compound	symmetry	system	functional	remark	result	measured
zinc-blende BP	F-43m	-	DFT (r2SCAN)	-	enthalpy of formation -0.49 eV/atom	formation enthalpy = -27.6 kcal/mol (cubic, 298 K)
α-BeBr$_2$	-	-	r2SCAN+rVV10	-	theoretical energy gap 5.84 eV	-
normal spinel MgAl$_2$O$_4$	-	-	DFT-PBEsol	-	enthalpy of formation -3.05 eV/atom	formation enthalpy = -2299.3 kJ/mol, or -3.4044 eV/atom (spinel, 298 K)
rock-salt CrN	-	-	PBEsol+U, on the crystal relaxed again in that	from a repeat of the vibrations alone	transverse optical phonon frequency at the Γ point 435 1/cm	-
almandine (Fe$_3$Al$_2$Si$_3$O$_{12}$)	-	-	rev-vdW-DF2	-	enthalpy of formation -2.37 eV/atom	formation enthalpy = -5260.6 kJ/mol (almandine, 298 K)
Mn5Si3-type Y$_5$Si$_3$	-	-	DFT-PBE	-	length of lattice vector a 8.451 angstrom; c 6.381 angstrom	a = 8.403, c = 6.303 Å
Li$_2$O	Fm$\bar{3}$m	-	HSE06+D3	-	length of lattice vector a 4.457 angstrom	a = 4.628 Å (antifluorite)
Na3Sn2ClF6	R-3c	-	SCAN	-	volume per atom 16.6 Å3/atom	-
Cu3Au-type Pd$_3$Pb	-	-	B3LYP	-	enthalpy of formation -0.40 eV/atom	formation enthalpy = -118.4 kJ/mol (high-temperature direct synthesis calorimetry)
Ce3Al	P63/mmc	-	rVV10	-	volume per atom 26.7 Å3/atom	volume = 29.27 Å³/atom (diffraction)
cubic BAs	F-43m	-	DFT-PBE	-	volume per atom 13.9 Å3/atom	volume = 13.63 Å³/atom (diffraction)
α-ZrSi	-	-	DFT (r2SCAN)	-	cohesive energy (E$_c$) 6.16 eV/atom	-
KSb	P2$_1$/c	-	MS2	-	theoretical minimum direct band gap 0.96 eV	band gap = 0.9 eV
H3PO4	P21/c	-	LAK	-	length of lattice vector a 5.640 angstrom; unit-cell parameter b 4.781 angstrom; c 11.397 angstrom; angle β between lattice vectors a and c 94.08 degrees	-
Li$_2$ZnGe	F$\bar{4}$3m	structure from r2SCAN relaxation	LC-ωPBE	-	theoretical energy gap 3.92 eV	-
beta-Na$_2$S$_2$	-	-	HSE06+D3	-	theoretical minimum direct band gap 2.47 eV	-